{"compound": "Ga3SbAs2", "space_group": "#156", "method": "PET-OMAD-S (machine-learned potential)", "V/N [Å³ per atom]": 24.6}
{"compound": "AlAg", "space_group": "#187", "method": "SevenNet-0 (machine-learned potential)", "V/N [Å³ per atom]": 17.0, "experimental value": "AlAg (R-3m): volume = 17.18 Å³/atom (diffraction)"}
{"compound": "Mn3TeO6", "space_group": "#148", "system": "+0.5% uniaxial deformation along [11-20]", "method": "MACE-MPA-0 (machine-learned potential)", "V/N [Å³ per atom]": 12.8, "experimental value": "unstrained Mn3TeO6 (R-3): volume = 12.11 Å³/atom (293 K, diffraction)"}
{"compound": "TiO2", "space_group": "#180", "system": "biaxially strained by -2% in the (10-10) plane", "method": "DFT (PBE)", "V/N [Å³ per atom]": 19.9, "experimental value": "unstrained TiO2 (P42/mnm): volume = 10.39 Å³/atom (diffraction)"}